Calculated properties

K2O6BrCl (R3m), neutral vacancy on the potassium sublattice (site 1 of 2), 70-atom supercell
functional: HSEsol
calculated widest gap near the Fermi level: 5.730 eV
largest spin moment on one atom: 0.028 μB

GeHfO4 (P21/m), (010) face, 3.9 Å thick film
functional: GGA-PBE
ionization potential: 7.37 eV

CdPb3O4 (P4mm)
functional: DFT-LDA
hole mass (harmonic mean over directions): 0.852 m_e

BeCdSSe (R3m), (11-20) surface, 5.8 Å film
functional: PBE+D3(BJ)
electron affinity: 3.64 eV

Fe (Fm-3m)
functional: GGA-PBEsol
remark: doubtful
volume: 9.8 Å³/atom
measured: Fe (Im-3m): volume = 11.64 Å³/atom (10 K, diffraction)

CoNiCu (Imm2)
functional: GGA-PBEsol
remark: doubtful: it includes the strain energy of another functional's geometry
formation energy: 0.10 eV/atom

MgScB4 (Pmmm), lithium-for-magnesium substitution, site fraction 1/4
functional: GGA-PBEsol
lattice constant a: 3.096 Å
lattice constant b: 3.503 Å
lattice constant c: 5.291 Å
mean distance from the doped site to its 12 nearest neighbours: 2.486 Å
change in volume per atom: -0.784 %

vacancy-ordered double perovskite Cs2SnI6, (111) face, 20.0 Å thick film
functional: HSE06+D3(BJ)
calculated band gap: 0.93 eV

InGaN2 (Cm), (010) surface, 8.4 Å film
functional: PBE0@PBE
calculated smallest direct gap: 2.413 eV
measured: In0.5Ga0.5N (alloy, wurtzite, P63mc): band gap = 1.75 eV (film, 295 K, optical absorption)

Ag3Cu3AlSn (Pm)
functional: GGA-PBE
density of states within about 0.4 eV of the Fermi level: 0.287 states/eV per atom

Nb2O5, neutral vacancy on the oxygen sublattice (site 1 of 5) in a sheet, 28-atom supercell
functional: GGA-PBEsol
calculated widest gap near the Fermi level: 2.176 eV
calculated gap between filled and empty levels: 0.292 eV

InGaS3 (R3c)
functional: GGA-PBEsol
electron effective mass: 0.07 m_e